DFT results

rVV10 predicts that MoGeO2 (space group C2/m) has a mean Ge-site bond distance (CN = 2) of 2.196 Å.

Experiment gives unstrained TaS2 (Fmm2) a volume of 35.06 Å³/atom (diffraction). r2SCAN+D3(BJ)-ATM predicts that 4Hb-TaS2 (space group P63/mmc) (-0.5% biaxial strain in the (0001) plane) has a V/N of 19.2 A^3/atom.

GFN1-xTB (tight binding) predicts that NiAs-type AlAs (under uniaxial strain of +2% in the [0001] direction, other dimensions fixed) (remark: doubtful: it relaxed to a cell whose proportions differ from the given one's by over 8%) has an elastic strain energy of 3.701 meV per atom and a longitudinal stress in uniaxial tension (+) or compression (−) of 3.104 GPa.

DFT-PBEsol predicts that Au2Ag8InSb (space group C2/m, No. 12) (at 10 GPa) has a theoretical E_gap of 0.00 eV.

DFT-r2SCAN gives ScInN2 (space group Pmmn) (remark: doubtful) an electron effective mass of 0.75 m0.

DFT-r2SCAN predicts that KScSe2 (space group P-3m1, No. 164) has a lowest optical phonon frequency at Γ (imaginary shown as negative) of 93.80 cm-1, an average high-frequency dielectric constant of 5.716, an orientationally averaged refractive index in the long-wavelength limit of 2.391 and a birefringence n∥ − n⊥ relative to the optic axis of -0.433.

DFT-HSE06 predicts that Lu2Al2GaN5 (space group R-3m) has a theoretical E_gap of 2.18 eV.

DFT-r2SCAN gives Ti4GePN2 (space group P-6m2) an ab-plane electron-phonon resistivity at 300 K of 19.72 micro-ohm cm, a c-axis resistivity due to electron-phonon scattering at 300 K of 47.14 micro-ohm cm, an electron-phonon coupling parameter of 0.344 and an electronic mean free path at T = 300 K of 6.757 nm.

DFT (LDA) predicts that HfSi2S6 (space group P-31m, No. 162) (remark: doubtful: it includes the strain energy of another functional's geometry) has a mixing enthalpy with respect to P-3m1 SiS2 and P-3m1 HfS2 of 98.96 meV per atom.

revTPSS predicts that SrAl2S4 (space group I422) (remark: doubtful) has an electron effective mass of 0.48 m0.

HISS+SOC predicts that ScZrIr2 (space group P4/mmm, No. 123) has a theoretical E_gap of 0.00 eV.

DFT-HSE06 predicts that CdHOBr (space group P63mc, No. 186) (biaxially strained by +4.5% in the (0001) plane, cell otherwise fixed) has a theoretical direct band gap of 2.869 eV.